Simulation summary

crystal & space group & theory & result & measured \\
\hline
high-temperature clinoenstatite (MgSiO$_{3}$) & - & DFT (r2SCAN) & bulk over shear modulus 1.76; longitudinal sound speed 8.24 km/s; transverse sound speed 4.69 km/s; mean sound speed 5.21 km/s; Debye temperature 703 K; minimum lattice thermal conductivity 2.0 W/(m K) & MgSiO3 (Pbca): mean speed of sound 5.376 km/s (measured elastic constants), Debye temperature 732 K (single crystal, from elastic constants, mean sound speed from measured single-crystal elastic constants); MgSiO3 (perovskite, Pnma): longitudinal speed of sound 10.7 km/s (300 K), transverse speed of sound 6.69 km/s (298 K) \\
MnCuBr$_{5}$ & C2/c & hybrid DFT (HSE06) & calculated least direct gap 0.41 eV & - \\
matlockite-type PbBrF & - & r2SCAN shifted to the HSE06 gap with spin–orbit coupling & refractive index at long wavelengths 2.24; electronic permittivity 5.00; refractive index at 589 nm 2.35; birefringence at long wavelengths 0.203; birefringence at 589 nm 0.247; Abbe number 15 & - \\
Mn$_{2}$HPO$_{3}$F$_{2}$ & Pnma & r2SCAN+U & distance to the next valence band of its spin 0.00 eV & - \\